DFT results

Crystal & Space group & System & expt. & Method & Volume [Å³/atom] \\
\hline
SrMgAu2Zn2 & P-3m1, no. 164 & - & - & HSE06 & 21.6 \\
wolframite InNbO4 & - & at 8 GPa & InNbO4 (P2/c) at ambient pressure: volume = 11.96 Å³/atom (diffraction) & CHGNet 0.3.0 (machine-learned potential) & 12.0 \\
La4Al4SeS & C2/m, no. 12 & - & - & SG4 & 25.1 \\
KSnP & R3m, no. 160 & - & - & PBEsol & 28.7 \\